Zr3Nb3Sn2Pb in P-62m by PET-OMat-S (machine-learned potential) -> heat of formation -0.15 eV/atom
TiGa3O6 in R3 by r2SCAN -> heat of formation -2.31 eV/atom
Co2FeGe in Pm-3m by MS-PBEl (remark: doubtful: it includes the strain energy of another functional's geometry) -> heat of formation -0.24 eV/atom [observed: Co2FeGe (Fm-3m): formation enthalpy -46 kJ/mol (give or take 0.022, at 298 K, by direct synthesis calorimetry)]
Nb2Sn3 in Cmce by r2SCAN -> heat of formation -0.11 eV/atom
Ca3RhIn3Ge2 in P-62m by r2SCAN -> heat of formation -0.66 eV/atom
CsSnFBr2 in P2_1/m by r2SCAN+D3(BJ)+SOC (remark: doubtful: it includes the strain energy of another functional's geometry) -> heat of formation -1.94 eV/atom
Ta2Nb2AsP7 in P1 by TM (remark: doubtful: it includes the strain energy of another functional's geometry) -> heat of formation -0.73 eV/atom
TaTe4Cl in C2/c by PET-OMAD-S+D3(BJ) (machine-learned potential) -> heat of formation -0.38 eV/atom
MoVSe2Te2 in Pm by r2SCAN+rVV10 -> heat of formation -0.53 eV/atom
BaSr3Sn2O8 in Amm2 by r2SCAN -> heat of formation -2.66 eV/atom
LaIrZn in Pnma by r2SCAN+SOC (remark: doubtful: it includes the strain energy of another functional's geometry) -> heat of formation -0.65 eV/atom
InAl6Sb7 in R3m by r2SCAN+rVV10+SOC (remark: doubtful: it includes the strain energy of another functional's geometry) -> heat of formation -0.22 eV/atom